r²SCAN gives ScYO3 [R-3] a ρ_calc of 4.632 g cm⁻³, an avg. NN distance r_NN of 2.112 Å, a lattice parameter a of 5.542 Å, a unit-cell parameter c of 14.71 Å and an average distance from the Y site to its 6 nearest neighbors of 2.286 Å. As measured, ScYO3 (perovskite, Pnma) has a density of 4.931 g/cm³ (from unit-cell volume).
GGA-PBEsol predicts that Cs3SO4F [#215] has a m_e* of 0.45 mₑ.
vdW-DF-cx predicts that hafnium germanate [#65] (+3% biaxial strain in the (001) plane, other dimensions held) has a computed band-gap energy of 1.38 eV.
PET-OMat-S (machine-learned potential) predicts that MgGeN2 [R3m] has a volume of 12.3 Å³ per atom.
GGA-PBEsol predicts that Mo2Sn3Ge [Fmm2] (on the lattice of Mo2Sn3Pb) has an electronic density of states near the Fermi level (within about 0.2 eV) of 0.489 states/eV per atom.
HISS+SOC gives LaPdHgGa2 [F222] a computed band-gap energy of 0.00 eV.
GGA-PBEsol predicts that platinum diarsenide [#15] has a ΔH_f of -0.34 eV atom⁻¹. In the lab, PtAs2 (Pa-3) shows a formation enthalpy of -175.7 kJ/mol, or -0.6071 eV/atom (powder, 298 K, torsion effusion decomposition pressures).
GGA-PBEsol gives ScTaB4 [#191] an ab-plane electron-phonon resistivity at 300 K of 6.474 micro-ohm cm, a phonon-limited electrical resistivity ρ_c at 300 K of 11.45 micro-ohm cm, an electron-phonon coupling constant λ of 0.176 and an electron MFP at 300 K of 27.30 nm.
HISS+SOC gives Ba2Ag2SeTeCl2 [#99] (remark: without LO-TO splitting) a highest optical phonon frequency at Γ of 221 1/cm.
r²SCAN+D3(BJ) predicts that ordered AlSiAs0.25P0.75 [#8] has a m_h* (harmonic average over directions) of 0.287 mₑ and a ΔH_mix relative to AlSiP (P3m1) and AlSiAs (P3m1) of 0.274 meV atom⁻¹.
PET-MAD-S 1.6 (machine-learned potential) predicts that RaCd2Sb2 [#164] (at 6 GPa) has a volume of 30.4 Å³ per atom.
r²SCAN gives TaRhAu2 [#123] a ΔH_f of 0.03 eV atom⁻¹.
GGA-PBEsol gives CuAu-ordered copper indium disulfide a G_Hill of 26.43 GPa, a modulus of elasticity (Hill average) of 71.10 GPa, an elastic modulus C11 of 124.1 GPa, an elastic modulus C12 of 41.70 GPa, an elastic modulus C13 of 65.01 GPa and an elastic modulus C33 of 97.09 GPa.
vdW-DF3-opt2 gives ZnSn [#221] a ΔH_f of 0.14 eV atom⁻¹.
mBEEF gives Cd3MgO4 [Pmmm] a volume of 12.5 Å³ per atom.
PET-OMat-S (machine-learned potential) gives In3GaAsBi3 [R3m] (remark: metallic, and in good metals electrons carry most of the heat; the lattice part leaves out scattering by electrons, so may be too high) a lowest optical-branch frequency at the BZ center (negative for an imaginary mode) of 16.30 1/cm, an average lattice thermal conductivity at 300 K of 2.172 W/(m K), a κ_L perpendicular to c at 300 K of 2.416 W/(m K), a phonon thermal conductivity along the c-axis at 300 K of 1.683 W/(m K) and an average κ_L at 300 K (isotopically pure) of 2.174 W/(m K).
GGA-PBEsol gives wurtzite-kesterite CZSiS (+1.5% biaxial strain in the (001) plane, other dimensions held) a strain-induced change in total energy of 5.134 meV atom⁻¹ and a mean in-plane stress (negative in compression) of 3.021 GPa.
HSE06 predicts that Al2GeTe [I-42d] has a computed band-gap energy of 1.63 eV.
rSCAN predicts that gallium(III) phosphide [#187] has a ΔH_f of 0.11 eV atom⁻¹. When GaP (sphalerite, F-43m) is measured, the formation enthalpy is -24.9 kcal/mol (298 K, from cell with black phosphorus, emf).
r²SCAN gives MgCdZnTe3 [#186] a m_e* of 0.13 mₑ.
PET-MAD-S 1.6 (machine-learned potential) gives Rh7Sn [#225] a longitudinal acoustic velocity (polycrystalline average) of 5.586 km s⁻¹, a v_t (polycrystal) of 3.059 km s⁻¹ and a θ_D^el of 418.3 K.
HSE06 predicts that Ti2VMoN2 [Imm2] (-3% uniaxial strain along [001]) has a computed band-gap energy of 0.00 eV.
LDA predicts that TiTaWAl [#47] has a volume of 15.7 Å³ per atom.
HSE06 gives BaAgBiS3 [#11] a computed direct band gap of 1.927 eV.